DFT results

Formula	Symmetry	Case	Theory	Remark	Result	measured
bixbyite La2O3	-	-	r²SCAN	-	elongation of the Wulff shape 1; flatness of the equilibrium crystal habit 1; mean surface energy of the equilibrium morphology 0.75 J/m2; formation energy of a 5 nm nanoparticle -3.558 eV per atom	-
Au2Ta	Cmcm	-	r²SCAN	-	net magnetization 0.0 μB per atom	-
BiCaO2Cl	P21/m	-	r2SCAN+rVV10	-	G 21 GPa; Young's modulus 56 GPa	-
Na2Si25C24H15I	P1	-	HSEsol	-	volume 12 Å3/atom	-
α-AlF3	-	-	evGW0	-	calculated energy gap 14.3 eV	band gap 11.0 eV (approximate value)
CuPt4	I4/m	-	r²SCAN	-	G 63 GPa; Young's modulus 174 GPa	-
Co4Mn2TiSb3	P42/nmc	-	r²SCAN	the magnetic order is undecided	largest site-resolved magnetic moment 3.64 μ_B; magnetisation μ0M 0.71 T; magnitude of the spin polarisation of the Fermi-level density of states 55 %; magnetic energy difference ΔE = E_other − EFM (lowest-energy other order) 2 meV per magnetic atom	-
TiZr4N	C2/m	-	r²SCAN	-	enthalpy of formation -0.7 eV per atom	-
ZrVB2O6	R-3	-	HSE	-	calculated energy gap 2.5 eV	-
BaLiSb	P63/mmc	-	r2SCAN+rVV10	-	enthalpy of formation -1.1 eV per atom	-
VTa4Si3	I4/mcm	-	GGA-PBEsol	-	bulk modulus K 225 GPa	-
Ga2ZnGeAs4	I-4	-	r²SCAN	-	G 46 GPa; Young's modulus 113 GPa	-
PbPd5RhMg5	P4/mmm	-	r²SCAN	-	net magnetization 0.0 μB per atom	-
Ru4CdPb3O14	R-3m	-	r²SCAN	the magnetic order is undecided	net magnetization 0.0 μB per atom	-
IrCaSi	Pnma	(101) surface	r²SCAN	-	electron work function 2.4 eV	-
CsIO3	R3m	-	r²SCAN	-	volume 21 Å3/atom	volume 20.37 Å³/atom (296 K, diffraction)
HfPb2O6	P2/c	(310) surface	r²SCAN	-	surface energy 1.1 J/m2	-
BaZrN2	P4/nmm	-	HSE	-	calculated smallest valence-to-conduction band separation at the same k-point 2.07 eV; bandgap calculated with spin–orbit coupling (SOC) 2.01 eV	smallest direct gap 1.99 eV (298 K, diffuse reflectance), band gap 1.97 eV (polycrystal, optical absorption edge)
Li2MgO2	P-3m1	-	r²SCAN	-	calculated smallest valence-to-conduction band separation at the same k-point 5.90 eV	-
Sc6AuNaI12	R-3	-	r2SCAN+rVV10	-	enthalpy of formation -1.3 eV per atom	-
Mn5V3Si16	I4/mmm	-	r²SCAN	-	largest site-resolved magnetic moment 1.30 μ_B; magnetisation μ0M 0.00 T; magnitude of the spin polarisation of the Fermi-level density of states 0.00 %; magnetic energy difference ΔE = E_other − EFM (lowest-energy other order) -26 meV per magnetic atom	-
YSr2Se3	I4/mmm	-	r2SCAN+rVV10	-	enthalpy of formation -2.2 eV per atom	-
Sn5As6	P-3m1	-	r²SCAN	-	volume 29 Å3/atom	-
W2Cr3Ga	P-3m1	(10-11) surface	r²SCAN	-	surface energy 2.9 J/m2	-
BeCu2SiTeSe3	Pc	-	HSE	-	net magnetization 0.0 μB per atom	-
W3VC2	Pc	-	r²SCAN	-	volume 12 Å3/atom	-
NbMgO3	R3c	-	r²SCAN	-	G 86 GPa; Young's modulus 222 GPa	-
Y4As2Se3	C2/m	-	HSE	-	calculated energy gap 0.9 eV	-
Pt2Cu	C2/m	(13-1) surface	r2SCAN+rVV10	-	electron work function 5.5 eV	-
BiGa16As15	P3m1	(01-13) surface	r²SCAN	-	surface energy 0.7 J/m2	-
SnBe2SiAs4	Pc	(210) surface	r²SCAN	-	surface energy 0.8 J/m2	-
Ti3Bi2Na2O10	Pc	(010) surface, against: CdTe	HSE06, as a correction to r2SCAN+rVV10	a learned potential puts a cut that couldn't be used 0.40 J/m² lower	ionization energy (HSE06) 6.67 eV; HSE06 electron affinity 2.64 eV	-